Simulation summary

HgCd₄Se₅ in P3m1, +1.2% biaxial strain in the (0001) plane / CHGNet 0.3.0 (machine-learned potential) / mean atomic volume: 30.4 Å³/atom
NiO in R3̄m, +2.4% biaxial strain in the (11-20) plane / DFT-PBEsol / mean atomic volume: 8.9 Å³/atom; vs measured: unstrained NiO (Fm-3m): volume = 9.08 Å³/atom (diffraction)
AuMn₃La₂Si₄ in P4̄m2 / DFT (LDA) (remark: doubtful) / mean density of states in a window of roughly ±0.2 eV centred on E_F: 0.918 states/eV per atom
BaPSe₃ in P2₁/c, +1.6% uniaxial strain along [001], other dimensions held / HSE06@PBE / calculated minimum direct energy gap: 3.120 eV
VNb₂TaO₁₀ in Pm, at 12 GPa / DFT-PBEsol / harmonic mean of the directional hole effective masses: 2.322 mₑ
HgNa₄Sb₂ in R3̄m / DFT-PBEsol / conduction-band effective mass: 0.17 mₑ
half-Heusler MgLiP, +1% uniaxial strain along [110], other dimensions held / HSE06@PBE / calculated energy gap: 2.18 eV; vs measured: unstrained MgLiP (cubic MgAgAs type (C1b, half-Heusler), F-43m): band gap = 2.3 eV (powder, 300 K, UV-Vis diffuse reflectance)
OsSbS in P2₁/c / HSE06@PBE / calculated energy gap: 1.87 eV; vs measured: band gap = 1.2 eV (thermal gap, from data above 700 K, resistivity vs temperature)
CaBaF₄ in P4/mmm, +1% biaxial strain in the (001) plane / DFT (LDA) / mean atomic volume: 15.5 Å³/atom
Hf₂CaBaO₆ in P4/mmm, at 3 GPa / DFT-PBE / unit cell dimension a: 5.839 Å / unit-cell edge length c: 4.123 Å / ρ: 7.447 g/cm3 / nearest-neighbor distance averaged over all atoms: 2.231 Å
WSrBa₂O₆ in R3̄, -0.5% uniaxial strain along [0001] / DFT-PBEsol / mean atomic volume: 15.6 Å³/atom
GaB5N6 in P-62m / r²SCAN+D3(BJ) / calculated minimum direct energy gap: 4.465 eV